Simulation summary

(10-10) hcp palladium surface (P63/mmc), 4.8 Å thick film | revPBE | surface energy 1.12 J/m² [lab value: Pd (fcc, Fm-3m): mean surface energy = 2.1 J/m²]
(11-20) wurtzite magnesium selenide surface, 8.4 Å thick film | PW91 | ionization potential 6.38 eV
ordered Ba0.5Sr0.5Zr0.5Ti0.5O3 (F-43m) | DFT-PBEsol | bulk modulus 173 GPa
ordered Si0.5Ge0.5 (P3m1), bismuth-for-germanium substitution (Bi_Ge) (site 5 of 6), substituted fraction x = 1/18 | PET-OMat-S (machine-learned potential) | substitution energy 1.38 eV
Ba2O6TaTi (P4/mmm), neutral oxygen self-interstitial (O_i), 30-site supercell | DFT-PBE (remark: doubtful: the average over energy may be far from the value at the Fermi level itself, and can even change the other way) | density of states within about 0.4 eV of the Fermi level 0.131 states/eV per atom
ScInAl2O6 (P-3m1) | SevenNet-l3i5 (machine-learned potential) (remark: without LO-TO splitting) | top optical phonon 737 cm⁻¹
IrSe2 (C2/m) | DFT-PBEsol | volume 19.0 Å³ per atom [lab value: IrSe2 (Pnma): volume = 19.35 Å³/atom (diffraction)]
NiAgCu2 (P4mm) | DFT-PBEsol | elastic constant C13 155.2 GPa | elastic constant C33 171.0 GPa | elastic constant C44 93.60 GPa | Poisson's ratio (Hill average) 0.370 | longitudinal speed of sound in a polycrystal 4.761 km/s | transverse speed of sound in a polycrystal 2.159 km/s